Calculated properties

Crystal & Space group & System & experiment & Method & Result \\
\hline
Na2AuNbO4 & P-6m2 & - & - & PBEsol & N(E) within ~0.2 eV of E$_{F}$ 0.161 states/eV per atom \\
B2 AuZn & - & - & - & PBE & N(E) within ~0.2 eV of E$_{F}$ 0.245 states/eV per atom; Fermi-surface average of v$_{F}$ 14.52 10⁵ m/s \\
NbSi$_{2}$CGe$_{2}$ & P3m1, trigonal & - & - & PBE & N(E) within ~0.2 eV of E$_{F}$ 0.392 states/eV per atom \\
LiRh$_{2}$Sn & Fm-3m, cubic & - & - & PBEsol & N(E) within ~0.2 eV of E$_{F}$ 0.305 states/eV per atom; Fermi-surface average of v$_{F}$ 7.272 10⁵ m/s; direction-averaged ω$_{p}$ 5.674 eV; (ρλ)_avg over directions 12.03 10⁻¹⁶ Ω m² \\
CdCu & Amm2 & on the lattice of AuCu & - & r2SCAN & N(E) within ~0.2 eV of E$_{F}$ 0.286 states/eV per atom; Fermi-surface average of v$_{F}$ 13.12 10⁵ m/s \\
Cr$_{2}$VTe$_{4}$ & C2/m, monoclinic & - & - & LDA & N(E) within ~0.2 eV of E$_{F}$ 0.650 states/eV per atom; DOS spin polarization near E$_{F}$ 31.02 %; largest on-site spin moment 2.907 μB \\
ordered PbGe$_{0.25}$Sn$_{0.75}$ & P2, monoclinic & ε_[001] = -2%, uniaxial & - & r2SCAN & N(E) within ~0.2 eV of E$_{F}$ 0.151 states/eV per atom; E(ε) − E(0) 1.554 meV per atom; uniaxial stress σ (positive in tension) -0.613 GPa \\
hcp cobalt & - & - & ordered moment = 1.71 μB (powder, for Co) & PBE & N(E) within ~0.2 eV of E$_{F}$ 0.878 states/eV per atom; Fermi-surface average of v$_{F}$ 3.653 10⁵ m/s; DOS spin polarization near E$_{F}$ -64.88 %; largest on-site spin moment 1.677 μB \\